Computed values

formula & space group & theory & remark & incompressibility [GPa] & experimental value \\
\hline
BeZnGe2As2P2 & C2 & PET-MAD-S 1.6 (machine-learned potential) & - & 74 & - \\
ordered Cd0.25Zn0.75S0.5Te0.5 & #35 & PBE & - & 50 & - \\
ordered Si0.5Ge0.5O2 & #65 & PBEsol & - & 262 & - \\
CoVP2 & #194 & PBE & - & 184 & - \\
CrFe2 & #69 & PET-OMat-S (machine-learned potential) & not the ground state & 153 & - \\
ordered Si0.5Ge1.5N2O & #1 & SevenNet-0+D3(BJ) (machine-learned potential) & - & 77 & - \\
Al4As3Sb & R3m & PBE & - & 61 & - \\
ordered Ta0.25Nb0.75As0.25P0.75 & #25 & PET-MAD-S 1.6 (machine-learned potential) & - & 168 & - \\
BiSbSe2Te & #160 & optB88-vdW & - & 34 & BiSbSe2Te (alloy, R-3m): bulk modulus 46.5 GPa (high-pressure X-ray diffraction) \\
Ba2SrCdGe4Si & #8 & PET-MAD-S 1.6 (machine-learned potential) & - & 43 & - \\
BaFeO3 & #221 & LDA & - & 182 & bulk modulus 120 GPa (powder X-ray diffraction in a diamond-anvil cell to 50 GPa) \\
AlBP2 & #115 & PBEsol & - & 115 & - \\